First-principles data

crystal & symmetry & system & method & result & observed \\
\hline
rubidium bromide (RbBr) & Fm-3m & lattice parameters set to KBr values & GW (G0W0 from PBEsol) & computed band-gap energy 7.09 eV & unstrained RbBr (Fm-3m): optical gap 6.6 eV (lowest absorption peak) \\
PbTeO3 & P21/m & +2% [010] uniaxial strain & r2SCAN+rVV10 & computed band-gap energy 2.56 eV & - \\
Cd4SeTe3 & Cm & -1.2% biaxial strain in the (100) plane & mBJ & electron effective mass 0.16 m₀ & - \\
Ge2STe & Pm & -0.8% biaxial strain in the (100) plane & GGA-PBE & largest Te–ligand distance in the first coordination shell 3.121 angstrom; out-of-plane strain ε_⊥ for the (100) orientation 0.479 % & - \\